First-principles data

- Ba8As4OH2 (space group I4/mmm): PBEsol volume per atom 29.7 Å³ per atom
- AlGa3N4 (space group R-3m), -0.75% biaxial strain in the (0001) plane: r²SCAN+D3(BJ) hole eff. mass (directional harmonic avg.) 0.713 m_0
- HfZrSe4 (space group P-4m2), at 2 GPa: WC volume per atom 22.9 Å³ per atom
- B2Ga2N3Sb (space group Pmm2): LDA formation energy from the elements 0.07 eV/atom
- glaserite-type Cr2K3NaO8, at 1.5 GPa: SCAN computed E_gap 3.16 eV
- CuFeV2O7 (space group C2): PBE density of states within about 0.4 eV of the Fermi energy 0.453 states/eV per atom, spin polarization ratio near the Fermi energy -54.64 %, max. atomic spin moment m_s 3.569 Bohr magnetons
- Cu5Pt (space group Cmmm), +2% uniaxial strain along [001]: LDA computed E_gap 0.00 eV
- ScGaN2 (space group P3m1): GLLB-SC computed E_gap 3.61 eV
- CoNi2Pd3Si3 (space group P3m1): r²SCAN volume per atom 14.0 Å³ per atom
- beta-Pt2Si, +1.2% biaxial strain in the (0001) plane: PW91 volume per atom 15.1 Å³ per atom [measured: unstrained Pt2Si (I4/mmm): volume = 15.49 Å³/atom (diffraction)]
- 3R-AgCoO2: PBEsol volume per atom 10.3 Å³ per atom
- zinc-blende AsGa (space group F-43m), +2.25% shear strain between [110] and [001]: optB88-vdW strain energy 1.867 meV per atom, σ_shear 1.099 GPa
- O6SnSr2Ti (space group I4/m), -1.6% uniaxial strain along [001]: CHGNet 0.3.0+D3(BJ) (machine-learned potential) strain energy 2.064 meV per atom, tension-positive uniaxial stress -3.357 GPa
- hcp Ir, at 20 GPa: LDA density of states within about 0.2 eV of the Fermi energy 1.043 states/eV per atom
- Ca2O6PbTi (space group P4/mmm): PBEsol formation energy from the elements -2.33 eV/atom
- Hf2KO6Y (space group P4/mmm): PBE (remark: doubtful) average electron effective mass 0.53 m_0